Calculated properties

crystal	space group	functional	volume per atom [Å3/atom]	observed
monoclinic Ba5CaO6	C2/m	MACE-MPA-0 (machine-learned potential)	21	-
tetragonal Ce2Pd2In	P4/mbm	PBEsol	22	-
monoclinic HfVO4	P21/c	SevenNet-0 (machine-learned potential)	11	-
monoclinic Zr4Mo4Si3Ge	Pm	r2SCAN	17	-
monoclinic ordered AlP0.625As0.375	Pm	GFN1-xTB (tight binding)	21	-
orthorhombic Cu4ScInAl2Se8	Amm2	PBEsol	23	-
monoclinic SrP2	P21/c	r2SCAN	25	-
monoclinic ordered In2Te0.5S0.5	C2/m	PBEsol	26	-
triclinic La4YAl3O12	P-1	MACE-MPA-0 (machine-learned potential)	12	-
Sr6IrRhC6P4N2	Pm	r2SCAN+rVV10	21	-
KTlCl4	I41/a	HSE06	32	volume 30.33 Å³/atom (diffraction)
Au7Cu2	P-62m	r2SCAN	16	-